Task: estimate the HSE12s result for TlHf2C MAX phase (-3% strain applied along the [0001] axis).
Answer: calculated bandgap energy 0.00 eV

Q: What does r2SCANh give for AuCsTe in Cmcm?
A: The calculated bandgap energy is 2.45 eV.

Task: estimate the LAK result for Al4Co3Pt in Im-3m.
Answer: calculated bandgap energy 0.00 eV

Q: What does HSE06+D3(BJ) give for C6H2F4 in P21/c (P = 4 GPa)?
A: The calculated bandgap energy is 4.72 eV.

Q: What does HSE06 give for La4Mg4N4SO3 in Cm (+3% (001) biaxial strain)?
A: The calculated bandgap energy is 1.75 eV.

Q: What does PBEsol give for Pd4RuFe5 in Cmmm?
A: The calculated bandgap energy is 0.00 eV.

Q: What does HSE06+D3(BJ) give for C2H9N4O4As in Cc (at 1 GPa)?
A: The calculated bandgap energy is 6.42 eV.

Q: What does HLE17 give for Ru2RhCo4Ni in P4/mmm?
A: The calculated bandgap energy is 0.00 eV.

Q: What does HISS+SOC give for In4Rh6NbTi in Cmmm?
A: The calculated bandgap energy is 0.00 eV.

Q: What does SCAN0 give for Ho2CN2O2 in P-3m1?
A: The calculated bandgap energy is 5.86 eV.

Q: What does LDA give for ZrSe3 in P21/m (strained +2.25% in shear between [010] and [100])?
A: The calculated bandgap energy is 0.35 eV.
Measurements on unstrained ZrSe3 (P21/m) find a band gap of 1.1 eV (single crystal, 295 K, optical absorption).

Task: estimate the LDA result for ReWNb2Se8 in Pmm2.
Answer: calculated bandgap energy 0.00 eV

Task: estimate the HSE06 result for HgCuAgSiS4 in I-4.
Answer: calculated bandgap energy 1.57 eV

Q: What does M08-SO give for ZnCa2O3 in Immm?
A: The calculated bandgap energy is 7.15 eV.

Q: What does LDA (VWN) give for Co3U2Si in P63/mmc?
A: The calculated bandgap energy is 0.00 eV.

Task: estimate the PBEsol+DMFT result for In2Co2Ir2ZrHf in P-4m2.
Answer: calculated bandgap energy 0.00 eV

Task: estimate the r2SCAN+rVV10 result for TiNi4Zn2Ge in P4/mmm (P4/mmm order with 67% unlike pairs).
Answer: calculated bandgap energy 0.00 eV

Q: What does HSE06 give for ZnPb3SSe3 in Amm2 (P = 2 GPa)?
A: The calculated bandgap energy is 0.69 eV.

Q: What does r2SCAN0 give for Ge6SnTe8 in R-3 (strained +0.75% in shear between [11-20] and [0001])?
A: The calculated bandgap energy is 0.90 eV.

Q: What does GLLB-SC give for HgCdBeTe3 in Cm?
A: The calculated bandgap energy is 1.34 eV.

Task: estimate the PBEsol result for GaNi2Ru in P4/mmm.
Answer: calculated bandgap energy 0.00 eV

Q: What does HSE06 give for Sn4S3Te in Cmmm (at 2 GPa)?
A: The calculated bandgap energy is 0.00 eV.

Q: What does HSE06 give for MgPbSnTe3 in P3m1 (-1.5% uniaxial strain along [0001])?
A: The calculated bandgap energy is 0.48 eV.

Q: What does HISS give for Cu4PdCa5 in P4/mmm?
A: The calculated bandgap energy is 0.00 eV.